Calculated properties

Sc4W2Ga3C3 (space group C2/c) by r2SCAN meta-GGA => volume per atom 15.2 Å³/atom
Zr2Au3Al2 (space group C2/m) by r2SCAN meta-GGA => volume per atom 18.2 Å³/atom
Sc3PdO (space group Cmcm) by r2SCAN meta-GGA => volume per atom 16.5 Å³/atom
BaCa2LaCo (space group P4/mmm) by r2SCAN meta-GGA => volume per atom 37.3 Å³/atom
TiNi12Si3 (space group P4/mmm) by r2SCAN meta-GGA => volume per atom 10.6 Å³/atom
C4H6N14Ni (space group P-1) by r2SCAN+rVV10 => volume per atom 9.8 Å³/atom; vs measured: volume 10.23 Å³/atom (293 K, diffraction)
Y4Sb3Te (space group Pm-3m) by r2SCAN+rVV10 => volume per atom 29.3 Å³/atom
TlNpGeSe3 (space group P21/m) by r2SCAN+rVV10 => volume per atom 29.1 Å³/atom